Calculated properties

compound & symmetry & theory & result & experiment \\
\hline
Ti$_3$GaCN & P-3m1 & r²SCAN & reflectance (λ = 450 nm) 51 %; reflectance (λ = 550 nm) 53 %; reflectance (λ = 633 nm) 53 %; reflectance (λ = 650 nm) 53 % & - \\
SrVNiAs$_2$ & I-4m2 & r²SCAN & volume 20 Å^3/atom & - \\
YNbO4 & C2/m & r²SCAN & volume 15 Å^3/atom & YNbO4 (C2/c): volume 12.22 Å³/atom (diffraction) \\
C$_{11}$H$_{10}$Cl$_2$N$_4$OZn & Fdd2 & r²SCAN+rVV10 & bandgap pressure coefficient α$_P$ -13.2 meV/GPa; calculated hydrostatic deformation potential of the gap (dE_g/dlnV) 0.20 eV; calculated direct-gap volume deformation potential a$_V$ 0.17 eV; bulk modulus B 14.8 GPa & - \\
Sr$_2$CaIn$_2$Bi$_4$ & C2/m & r²SCAN+rVV10 & incompressibility 27 GPa & - \\
CaY2Mg3 & P4/mmm & r²SCAN & L* value 78; a* 1; b* 0.00; C*$_{ab}$ 1 & - \\
SrLaAuZn & F-43m & r²SCAN & volume 27 Å^3/atom & - \\
Rb$_3$ScPu$_2$Te$_6$ & C2/m & r²SCAN+rVV10 & conduction-band effective mass 20.00 m_0 & - \\
Sc$_3$Ni$_4$Si$_4$ & Immm & r²SCAN & density of states at the Fermi energy 0.43 per eV per atom & - \\
Ba$_5$Rh$_3$ & P6$_3$/mcm & r²SCAN & bulk resistivity times mean free path along the axis where the product is largest 45.3 ×10⁻¹⁶ Ω m² & - \\
BiMgIrO6 & P-31c & r²SCAN & incompressibility 119 GPa & - \\
ErCrTeO$_6$ & P-31c & r²SCAN+U & size of the spin moment μ$_S$ per chromium atom with spin-orbit interaction, neglecting 4f moments 2.42 μ_B & - \\